Crystal & Symmetry & Case & Theory & Thermodynamic driving force for aqueous decomposition at pH 7 and a potential of 1.23 V [eV per atom] & Fraction of non-O, non-H atoms dissolved or released as gas at pH 7 and 1.23 V [%] & Volume ratio of oxygen-containing solid products to the parent phase at pH 7 and 1.23 V \\
\hline
MgSO3·5H2O & P1, triclinic & pH: 7 & a Pourbaix diagram (r²SCAN+rVV10, with tabulated energies of ions and oxides) & 0.15 & 100 & 0.0 \\
MgScHfTiO6 & R3, rhombohedral & pH: 7 & a Pourbaix diagram (r²SCAN, with tabulated energies of ions and oxides) & 0.32 & 25 & 0.9 \\
PtGaAl & P4/nmm, tetragonal & pH: 7 & a Pourbaix diagram (r²SCAN, with tabulated energies of ions and oxides) & 3.97 & 0.00 & 2.0 \\
BaLa2SnTe2 & P-3m1, trigonal & pH: 7 & a Pourbaix diagram (r²SCAN, with tabulated energies of ions and oxides) & 5.10 & 33 & 0.8 \\